Computed values

Q: What does HSE06 hybrid DFT give for the (1 0 0) surface plane of Ca4Zn3In [I4/mmm] (10.4-Å-thick slab)?
A: The vacuum work function is 3.19 eV.

Q: What does GGA-PBEsol give for the (110) surface of Ta2VFe [P4/mmm] (4.3 Å film)?
A: The vacuum work function is 4.44 eV.

Task: estimate the HSE06 hybrid DFT result for the (11-20) surface plane of Ru5Ni3 [P3m1] (6.6-Å-thick slab).
Answer: vacuum work function 4.39 eV

Q: What does r2SCAN meta-GGA give for the (10-11) surface plane of Y3Se2 [R-3c] (11.3-Å-thick slab)?
A: The vacuum work function is 2.99 eV.

Q: What does GGA-PBEsol give for the (1 0 0) surface plane of Au2Cu2Sn [P4/mbm] (3.5-Å-thick slab)?
A: The vacuum work function is 4.54 eV.

Task: estimate the HSE06 hybrid DFT result for the (110) surface of Zr4TiN5 [I4/m] (15.1 Å film).
Answer: vacuum work function 2.10 eV

Task: estimate the r2SCAN+rVV10 result for the (1 1 0) surface plane of Ti2Ni3Si4 [Cmce] (9.4-Å-thick slab).
Answer: vacuum work function 4.71 eV

Q: What does DFT-LDA give for the (1 0 0) surface plane of UIrSi3 [I4mm] (4.1-Å-thick slab)?
A: The vacuum work function is 4.65 eV.

Q: What does GGA-PBEsol give for the (0001) surface plane of CaAu3Zn3 [P63/m] (6.3-Å-thick slab)?
A: The vacuum work function is 3.50 eV.

Q: What does r2SCAN meta-GGA give for the (0 0 1) surface plane of CaCl2-type platinic oxide (6.3-Å-thick slab)?
A: The vacuum work function is 5.76 eV.

Task: estimate the GGA-PBEsol result for the (10-10) surface of Ti6N2O [P-31m] (13.4 Å film).
Answer: vacuum work function 3.22 eV

Q: What does MS-PBEl give for the (0 0 1) surface plane of W2Cr [Cmcm] (10.9-Å-thick slab)?
A: The vacuum work function is 4.70 eV.

Task: estimate the HSE06+D3(BJ) result for a two-dimensional (2D) nanosheet of Hf2ZrTaS8 [C2/m] (2L).
Answer: vacuum work function 5.21 eV

Q: What does BEEF-vdW give for the (1 0 1) surface plane of BaIr2As2 [I4/mmm] (15.4-Å-thick slab)?
A: The vacuum work function is 3.96 eV.

Task: estimate the HSE06 hybrid DFT result for the (110) surface of Nb2VW [Fm-3m] (6.7 Å film).
Answer: vacuum work function 4.82 eV

Q: What does HSE06 hybrid DFT give for the (1 1 0) surface plane of V2Ru2Ga [Cmcm] (11.9-Å-thick slab)?
A: The vacuum work function is 3.69 eV.

When WO2 (P21/c) is measured, the work function is 4.95 eV.
Task: estimate the r2SCAN+rVV10 result for the (1 1 0) surface plane of tungsten(IV) oxide (WO2) [Fm-3m] (6.9-Å-thick slab).
Answer: vacuum work function 4.17 eV

Task: estimate the HSE06 hybrid DFT result for V_S^× in a sheet of ruthenium monosulfide (RuS) (36-atom supercell).
Answer: vacuum work function 5.13 eV

Task: estimate the rev-vdW-DF2 result for the (1 1 0) surface plane of TiIrPdCu [F-43m] (4.3-Å-thick slab) (remark: doubtful: the cells may differ in a second way, such as a distortion that only some of them made, so their differences needn't come from the stated change).
Answer: vacuum work function 4.84 eV

Q: What does r2SCAN meta-GGA give for the (1 1 0) surface plane of TaPt [Pmma] (8.7-Å-thick slab)?
A: The vacuum work function is 4.46 eV.

Task: estimate the r2SCAN meta-GGA result for Bi_Se (next to 3 Ga) in a sheet of GaAlSe2 (Bi doping level: 12.5%) (remark: doubtful).
Answer: vacuum work function 5.05 eV

Q: What does HSE06 hybrid DFT give for the (1 0 0) surface plane of BaPdInSn2 [I4mm] (7.3-Å-thick slab)?
A: The vacuum work function is 3.67 eV.

Task: estimate the HSEsol result for the (100) surface of Mo3Al8 [C2/m] (13.5 Å film).
Answer: vacuum work function 4.06 eV

Q: What does HSE06 hybrid DFT give for the (1 0 0) surface plane of ZrTaW2C4 [P21/m] (11.9-Å-thick slab)?
A: The vacuum work function is 4.79 eV.

Task: estimate the HSE06 hybrid DFT result for the (11-20) surface plane of dititanium carbide (Ti2C) [P-3m1] (9.1-Å-thick slab).
Answer: vacuum work function 3.27 eV

Q: What does DFT-LDA give for the (11-20) surface of VS [P-6m2] (10.9 Å film)?
A: The vacuum work function is 4.21 eV.

Task: estimate the GGA-PBEsol result for the (10-10) surface plane of Mg2RuGa [P63/mmc] (14.9-Å-thick slab).
Answer: vacuum work function 3.72 eV

Task: estimate the r2SCAN meta-GGA result for a thin (001)-oriented layer of Pb8Te (approximately 10 Å thick, with Sn on the outermost Pb sites).
Answer: vacuum work function 4.29 eV

Experiment gives VTe2 (P-3m1) a work function of 4.7 eV (film, 1 layer, (001) face, 300 K, synchrotron photoemission).
Task: estimate the vdW-DF2 result for a sheet of VTe2 [R3m] (2 layers).
Answer: vacuum work function 5.19 eV

Task: estimate the r2SCAN meta-GGA result for the (0 0 1) surface plane of FeZn2 [I41/amd] (10.9-Å-thick slab).
Answer: vacuum work function 4.39 eV

Q: What does HSE06 hybrid DFT give for the (11-20) surface plane of TiV3C2P2 [P3m1] (4.6-Å-thick slab)?
A: The vacuum work function is 4.47 eV.

Task: estimate the r2SCAN+rVV10 result for the (10-11) surface of Nb7Ir6 [R-3m] (13.4 Å film).
Answer: vacuum work function 4.51 eV